Calculated properties

Within HSE06, Sr substituting for Y in ThSi2-type YSi2 [I41/amd] (1 in 10) is found to have a density of states within about 0.4 eV of the Fermi level of 0.359 states/eV per atom.

Within LDA, triclinic Zr2SO3I4 [P1] (remark: doubtful) is found to have a hole mass (harmonic mean over directions) of 1.100 m_e.

A (001)-oriented film of silver monochloride (AgCl) (ca. 8 Å thick, outermost silver exchanged for sodium) was studied in LDA, where its ionization potential equals 4.5 eV.

A neutral As-on-P antisite (site 2 of 2) in Ga7P2As5 [Cm] (28-atom cell) was studied in r²SCAN, where its mean outward shift of the defect site's first shell of neighbours equals 0.060 Å and its largest shift of a host atom equals 0.064 Å.

As measured, HAlSO5 (C2/c) has a = 7.111, b = 7.031, c = 7.009 Å (single crystal, single-crystal X-ray diffraction, on the paper's own axes). Within GGA-PBEsol, HAlSO5 [C2/c] is found to have a lattice constant a of 7.139 Å, a lattice constant b of 7.063 Å and a lattice constant c of 7.025 Å.

A neutral As interstitial in monoclinic Ga2Al5As7 [Cm] (calculated in a cell of 42 atoms) was studied in r2SCAN+D3(BJ), where its calculated widest gap near the Fermi level equals 0.783 eV and its calculated gap between filled and empty levels equals 0.783 eV.

Within HSE06, substitutional Ga on the Zn site (site 1 of 4) in monoclinic Cd3Zn4O7 [Cm] (1 in every 12 substituted) (remark: doubtful: it includes the strain energy of another functional's geometry) is found to have a substitution energy of -0.7 eV.

A neutral Nb vacancy in Ta4Nb [I4/m] (25-atom cell, Nb-rich) was studied in GGA-PBEsol, where its formation energy equals 3.2 eV.